DFT results

Within r2SCAN, RbFeSe2 (space group C2/c) is found to have a net magnetization of 0.0 Bohr magnetons per atom.
Within SevenNet-l3i5 (machine-learned potential), cubic Hf2RuCu (space group Fm-3m, #225) (remark: without LO-TO splitting) is found to have a highest optical phonon frequency at Γ of 104 cm-1.
Within HSE03, Sc4RuCo (space group I422) (remark: without LO-TO splitting) is found to have a highest optical phonon frequency at Γ of 261 cm-1.
Within PBEsol, zinc-blende cadmium(II) selenide (space group F-43m, #216) ((110) in-plane biaxial strain of +1.2%) is found to have an atomic volume of 29 Å^3/atom. Experimentally, unstrained CdSe (P63mc) has a volume of 28.05 Å³/atom (diffraction).
Within HSE12s+SOC, cubic SrYAl4 (space group F-43m, #216) ((110) in-plane biaxial strain of -0.5%) is found to have a calculated electronic band gap of 0.0 eV.
hexagonal ThTlInF6 (space group P-6, #174) (under biaxial strain of +3% in the (0001) plane, other dimensions fixed) was studied in r2SCAN (remark: without LO-TO splitting), where its highest optical phonon frequency at Γ equals 428 cm-1.
Within r2SCAN, trigonal In4Ga2As3Sb3 (space group P3m1, #156) (-0.5% strain applied along the [1-100] axis) (remark: without LO-TO splitting) is found to have a highest optical phonon frequency at Γ of 246 cm-1.
Within PBEsol, Al5As3Sb2 (space group I-4m2) is found to have an atomic volume of 25 Å^3/atom.
Within r2SCAN, orthorhombic VZn5 (space group Cmmm, #65) is found to have an atomic volume of 14 Å^3/atom.
Within r2SCAN, ZrNi2P2 (space group I4/mmm) (+1% biaxial strain in the (100) plane, other dimensions held) is found to have an avg. NN distance r_NN of 2.358 Å, a shortest Ni–neighbor distance in the first coordination shell of 2.232 Å and a largest Ni–ligand distance in the first coordination shell of 2.243 Å.
rhombohedral ordered In0.5Al0.5As0.75Sb0.25 (space group R3m, #160) (+1% strain applied along the [1-100] axis) was studied in HISS, where its atomic volume equals 27 Å^3/atom.
monoclinic TaW3 (space group P2/m, #10) was studied in PBEsol, where its bulk modulus B_0 equals 295 GPa.
Mo2Cr3Fe (space group R-3m) (at 4 GPa) was studied in HSE06, where its DOS within ~0.2 eV of E_F equals 0.696 states/eV per atom.
cubic ScZrNi2 (space group Fm-3m, #225) was studied in PBEsol (remark: without LO-TO splitting), where its highest optical phonon frequency at Γ equals 241 cm-1.
Y2CuAgSn (space group Amm2) was studied in PBEsol, where its atomic volume equals 22 Å^3/atom.
kesterite copper zinc tin selenide (space group I-4, #82) (-1% strain applied along the [001] axis) was studied in r2SCAN, where its energy relative to the unstrained structure equals 0.325 meV per atom and its uniaxial stress (tension positive) equals -0.449 GPa.